First-principles data

crystal & space group & case & theory & remark & result & observed \\
\hline
marcasite-type RuSb2 & Pnnm & - & SCAN & doubtful: the gap is so narrow that the bands may be crossed or inverted & calculated smallest direct gap 0.528 eV & smallest direct gap 0.79 eV (orthorhombic marcasite-type, single crystal, along c, infrared reflectivity) \\
Ruddlesden–Popper Sr3V2O7 & - & uniaxial [001] strain of -2% & PET-OMAD-S (machine-learned potential) & - & energy relative to the unstrained cell 3.444 meV/atom; uniaxial stress, positive in tension -4.803 GPa & - \\
SrFeSO2 & P4/mmm & - & r²SCAN & - & magnetic moment 0.75 μB/atom & - \\
Na2MgZnAs2 & P-4m2 & (001) in-plane biaxial strain of -2% & PET-MAD-S 1.6 (machine-learned potential) & - & volume 20.6 Å³/atom & - \\
K2NbBiO6 & Fm-3m & - & PBE & - & volume 14.0 Å³/atom & - \\
LiCdBi & F-43m & - & vdW-DF-cx & doubtful: the differences between the cells may be largely numerical noise or rounding & bulk modulus 36 GPa & - \\
germanium disulphide-II & - & (110) in-plane biaxial strain of -1.5% & PBE+D3(BJ) & - & hole mass (harmonic mean over directions) 0.570 m_e; energy relative to the unstrained cell 1.752 meV/atom; mean in-plane stress, positive in tension -0.808 GPa & - \\
MoSeTe & R3m & -1.2% biaxial strain in the (0001) plane & optB86b-vdW & - & volume 22.4 Å³/atom & - \\
Cs2AlGaS4 & C2 & (001) in-plane biaxial strain of +2.4% & PBEsol & - & electron effective mass 0.36 m_e & - \\
YScIn2N4 & I4/mmm & - & SevenNet-l3i5 (machine-learned potential) & - & formation energy -0.74 eV/atom & - \\
alpha-quartz silicon(IV) oxide & - & - & LDA & - & volume 11.4 Å³/atom & volume 12.56 Å³/atom (diffraction) \\
InBi3Te3 & R3m & (0001) in-plane biaxial strain of +1% & optB88-vdW & - & energy relative to the unstrained cell 0.461 meV/atom; mean in-plane stress, positive in tension 0.324 GPa & - \\
ordered Hg0.5Zn0.5Se & P3m1 & lattice parameters set to HgZnS2 values & SevenNet-0 (machine-learned potential) & - & lowest optical phonon at the zone centre (negative if imaginary) 23.33 cm⁻¹ & - \\
zirconium disulphide & - & 2D slab, biaxial in-plane strain ε = +2% & PBE & - & energy relative to the unstrained cell 7.563 meV/atom; mean in-plane stress, positive in tension 1.662 N/m & - \\
barium aluminum tantalate & Fm-3m & - & GW (G0W0@PBE) & - & calculated smallest direct gap 5.228 eV & - \\
ordered ZrS0.5Se1.5 & - & 2D slab, lattice parameters set to Mo2SSe3 values & HSE03 & doubtful: this k-mesh is coarse for a metal & work function 5.47 eV & - \\
NaCl-type lithium hydride & - & - & PBE & - & formation energy -0.42 eV/atom & formation enthalpy -0.4686 eV/atom (rock-salt, 298 K) \\
rock salt magnesium telluride & - & (001) in-plane biaxial strain of +0.5% & PBEsol & - & density 4.862 g/cm³; mean distance to the nearest neighbour 2.946 Å; shortest distance from Te to its first shell of neighbours 2.946 Å; longest distance from Te to its first shell of neighbours 2.968 Å; strain normal to the (001) plane -0.248 % & unstrained MgTe (wurtzite, P63mc): density 3.85 g/cm³ \\
ZrW2TaSi4 & Pm & - & PBEsol & - & density of states within about 0.2 eV of the Fermi level 0.622 states/eV per atom & - \\
ferroelectric orthorhombic hafnium(IV) oxide & - & (001) in-plane biaxial strain of +1% & SCAN & - & hole mass (harmonic mean over directions) 1.893 m_e; energy relative to the unstrained cell 2.862 meV/atom; mean in-plane stress, positive in tension 4.467 GPa & - \\
RuRhNi & P3m1 & - & PET-OMat-S (machine-learned potential) & - & shear modulus (Hill average) 126.4 GPa; Young's modulus (Hill average) 322.3 GPa; elastic constant C11 444.6 GPa; elastic constant C12 157.5 GPa; elastic constant C13 125.3 GPa; elastic constant C33 447.0 GPa & - \\
cubic potassium metatantalate & - & -4.5% axial strain along [111] at fixed cross-section & PBEsol & - & calculated band gap 2.02 eV & unstrained KTaO3 (Pm-3m): band gap 3.5 eV (powder, diffuse reflectance) \\
magnesium metastannate & R32 & lattice parameters set to CdSnO3 values & PBEsol & - & calculated smallest direct gap 1.654 eV & - \\
Ag3TaSb2O9 & P-3m1 & - & PBE0@PBE & - & calculated band gap 3.89 eV & - \\